DFT results

In the lab, MnSnF6 (R-3) shows a volume of 14.93 Å³/atom (diffraction). With DFT (PBEsol), we obtain for MnSnF6 (P-1) (remark: not the ground state) a mean atomic volume of 15.3 Å³ per atom.